Calculated properties

| Crystal | Symmetry | System | measured | Method | Remark | Result |
|---|---|---|---|---|---|---|
| B20 PtAl | P2_13 | - | - | optB86b-vdW | - | density of states within about 0.2 eV of the Fermi level 0.218 states/eV per atom |
| Cd1 O8 Sc4 Zn1 | F-43m | - | - | DD-r²SCANH | - | theoretical widest gap near the Fermi level 5.807 eV; theoretical gap between filled and empty levels 5.807 eV |
| Si1 Zr8 | I4/mmm | - | - | HSE06 | - | volume 21.7 Å³/atom |
| In5 Rh2 | C2/m | (110) surface, 11.1 Å film | - | BEEF-vdW | - | work function 4.38 eV |
| Co1 Sb2 Sm1 | P4/nmm | - | - | vdW-DF2 | - | magnetic moment 1.58 μB/atom |
| Ni5 Pd2 Pt1 | Cmmm | - | - | PBEsol | - | density of states within about 0.4 eV of the Fermi level 1.520 states/eV per atom; spin polarisation near the Fermi level -53.81 %; largest spin moment on one atom 0.740 μB; energy of mixing from Pt3Ni5 and Pd3Ni5 in the Cmmm structure 3.615 meV/atom |
| F4 Pd1 | I4_1md | - | F4 Pd1 (Fdd2): volume 12.57 Å³/atom (diffraction) | PBEsol | - | volume 12.6 Å³/atom |
| Co1 Ru2 | P-3m1 | - | - | PBEsol | - | density of states within about 0.4 eV of the Fermi level 1.314 states/eV per atom; spin polarisation near the Fermi level -4.01 %; largest spin moment on one atom 0.866 μB |
| Cu5 Pd1 | Cmmm | (100) surface, 7.3 Å film | - | r2SCAN | doubtful | density of states within about 0.2 eV of the Fermi level 0.344 states/eV per atom |
| Hf5 N6 Zr1 | Cm | C_i⁰, 36-atom cell, from the pure elements | - | MS-B86bl | doubtful: it includes the strain energy of another functional's geometry | formation energy 4.71 eV |
| Ag1 W4 | I4/m | Cu_Ag, 1 in 5 | - | PBEsol | - | density of states within about 0.4 eV of the Fermi level 0.763 states/eV per atom |
| Co1 Cu2 V1 Zr2 | C2/m | - | - | AM05 | - | theoretical band gap 0.00 eV |
| SrMg4Pd2 | P42/mnm | neutral Mg vacancy, 28-atom cell, from the pure elements | - | r2SCAN | - | formation energy 1.45 eV |
| CaAg2Ga2 | P4/nmm | (100) surface, 8.6 Å film | - | HSE06 | doubtful | density of states within about 0.2 eV of the Fermi level 0.423 states/eV per atom |
| Ba1 Ca3 Se4 | P6_3/mmc | Ca_i⁰, 48-atom cell, from the pure elements | - | SevenNet-l3i5 (machine-learned potential) | - | formation energy 1.85 eV |
| infinite-layer SrCuO2 | - | Ni_Cu, 1 in 8 | - | HSE06 | - | density of states within about 0.4 eV of the Fermi level 0.000 states/eV per atom; largest spin moment on one atom 0.669 μB |